compound; space group; system; method; result; measured
Fe3NiB4; Imm2; -3% uniaxial strain along [001]; MACE-MPA-0 (machine-learned potential); volume 7.7 Å³ per atom; -
Ge2Bi2Se5; P-3m1; -; r2SCAN meta-GGA; computed smallest direct gap 0.613 eV; -
MgAgN; F-43m; -; LAK; volume 14.2 Å³ per atom; -
GeSi2; C2/m; (001)-plane biaxial strain: -1.5%; HSE06 hybrid DFT; computed smallest direct gap 1.752 eV; -
Sr2CaO3; P-3m1; under biaxial strain of +2.4% in the (0001) plane, other dimensions fixed; HSEsol; computed smallest direct gap 4.880 eV; -
ZnCl2; R-3m; at 0.5 GPa; PBE+D3(BJ); volume 20.8 Å³ per atom; ZnCl2 (P21/c) at ambient pressure: volume 25.10 Å³/atom (diffraction)
wurtzite MgSe; P63mc; -; PET-OMAD-S (machine-learned potential); volume 26.1 Å³ per atom; -
Pb3Cd2Se5; C2/m; (001)-plane biaxial strain: +1%; HSE06@PBE; computed smallest direct gap 1.579 eV; -